| compound | symmetry | system | theory | remark | result | experimental value |
|---|---|---|---|---|---|---|
| Ni2GeTe | P3m1 | - | r2SCAN meta-GGA | - | calculated Eg 0.0 eV | - |
| beta-GaNaO2 | - | - | DD-RSH-CAM with spin-orbit coupling | - | calculated Eg 7.0 eV | - |
| Sc2CuKS4 | Cmcm, No. 63 | - | r2SCAN meta-GGA | - | cell volume per atom 20 Å³/atom | - |
| CuAu7Se8O24 | P-1, No. 2 | wavelength: 1310, thickness: 1000, diameter: 30, bias: 2, gap: HSE06, bands: semilocal | a photodiode's simulation (drift-diffusion, with HSE06's gap and AMSET on r²SCAN's bands) | - | photodiode f_3dB 0.31 GHz; QE (λ = 1310 nm) 100 %; bandwidth-efficiency product (BEP) 0.31 GHz; photocurrent density at saturation 20.6 A/cm² | - |
| Pd3Te4 | C2/m, No. 12 | - | r2SCAN meta-GGA | - | shear modulus 24 GPa; Young's modulus 66 GPa | - |
| Hf3ScN4 | Pm-3m, No. 221 | - | r2SCAN meta-GGA | - | bulk modulus B 268 GPa | - |
| CoTe | P-3m1 | - | r2SCAN meta-GGA | - | maximum local magnetic moment 2.07 μB; μ0M 0.07 T; Fermi-level spin polarization magnitude 14 %; energy of the lowest non-ferromagnetic order relative to the ferromagnetic state -54 meV per magnetic atom | - |
| (301)-oriented BiGe3Te4 surface | Pm, No. 6 | - | optB86b-vdW | - | surface energy γ 0.4 J m⁻² | - |
| Ta4SiB4 | Immm, No. 71 | - | r2SCAN meta-GGA | - | magnetic moment 0.0 μB per atom | - |
| TaBaSbO6 | P312, No. 149 | - | r2SCAN meta-GGA | - | shear modulus 40 GPa; Young's modulus 105 GPa | - |
| MgMnGa2N4 | Pmn21 | (210) surface | r2SCAN meta-GGA | - | surface energy γ 1.4 J m⁻² | - |
| TlCO3 | R-3, No. 148 | - | r²SCAN+rVV10 | - | bulk modulus B 56 GPa | - |
| (10-12)-oriented Ni2La surface | P6_3/mmc, No. 194 | no spin | r2SCAN meta-GGA | - | work function φ 2.5 eV | - |
| (010)-oriented Re2MoB surface | Cmcm, No. 63 | - | DFT (PBEsol) | - | surface energy γ 3.2 J m⁻² | - |
| (131)-oriented NiCaGe2 surface | Cmcm, No. 63 | - | r2SCAN meta-GGA | on (131), next to Ni | DFT-r2SCAN reaction barrier for H2 dissociation from the adsorbed molecular precursor 0.20 eV; r²SCAN transition state energy for dissociative chemisorption of H2 -0.21 eV; DFT-r2SCAN energy of side-by-side H2 dissociation products -0.36 eV | - |
| CoFeTa2SiSb | Pmn2_1, No. 31 | - | r²SCAN+rVV10 | - | ρ 10.96 g cm⁻³; energy above the convex hull of competing phases 69 meV per atom; cohesive energy (E_coh) 6.08 eV atom⁻¹ | - |
| (001)-oriented Na6MgS4O16 surface | C2, No. 5 | - | r²SCAN+rVV10 | from the mean of two faces 0.8 eV apart; the crystal distorts in a learned potential | semilocal ionisation potential IP = E_vac − EV 7.91 eV; electron affinity (semilocal DFT) 1.79 eV | - |
| PdNiLaP2 | P4/nmm, No. 129 | - | r2SCAN meta-GGA | - | cell volume per atom 17 Å³/atom | - |
| Sc16EuBa15O40 | Pm, No. 6 | - | r2SCAN meta-GGA | - | cell volume per atom 16 Å³/atom | - |
| LaLuB2O6 | P-1 | - | r2SCAN meta-GGA | - | shear modulus 87 GPa; Young's modulus 222 GPa | - |
| TbP5O14 | P21/c | - | r2SCAN meta-GGA | - | cell volume per atom 12 Å³/atom | - |
| beta-PbO | - | - | r2SCAN meta-GGA | - | bulk modulus B 20 GPa | bulk modulus 23 GPa (massicot, compression) |
| Ho14Si3As13 | P-6m2, No. 187 | - | r2SCAN meta-GGA | - | heat of formation -1.6 eV atom⁻¹ | - |
| ZrTe | R-3m, No. 166 | - | r2SCAN meta-GGA | - | cell volume per atom 25 Å³/atom | ZrTe (P-6m2): volume 23.68 Å³/atom (diffraction) |
| Cu3RhMg2 | P6_3/mmc, No. 194 | - | r2SCAN meta-GGA | - | heat of formation -0.2 eV atom⁻¹ | - |
| GaNa3SiO5 | Pna2_1, No. 33 | gap: HSE06, wavelength: 589, thickness: 500 | r²SCAN with independent particles and HSE06's gap, at 589 nm | - | real part of the refractive index at 589 nm (provided the direct gap exceeds the photon energy) 1.60; birefringence Δn at 589 nm for a photon energy below the direct gap 0.017 | - |
| Cu3Ti-type SnCu3 | - | - | r2SCAN meta-GGA | - | heat of formation 0.0 eV atom⁻¹ | formation enthalpy -32.8 kJ/mol (orthorhombic Cu3Ti type) |
| Be6BPO4N4 | Pnma, No. 62 | - | r²SCAN+rVV10 | - | ρ 3.17 g cm⁻³; energy above the convex hull of competing phases 36 meV per atom; cohesive energy (E_coh) 6.10 eV atom⁻¹ | - |
| LiNa2Si2B6 | P-3m1, No. 164 | - | r2SCAN meta-GGA | - | shear modulus 50 GPa; Young's modulus 120 GPa | - |
| Lu2Te3 | R-3m, No. 166 | - | r2SCAN meta-GGA | - | shear modulus 13 GPa; Young's modulus 32 GPa | - |
| Ti3W3Re3Pd | P4/mmm | (112) surface | r2SCAN meta-GGA | - | surface energy γ 3.3 J m⁻² | - |
| Nb2ZrC2 | R-3m, No. 166 | - | r2SCAN meta-GGA | - | heat of formation -0.7 eV atom⁻¹ | - |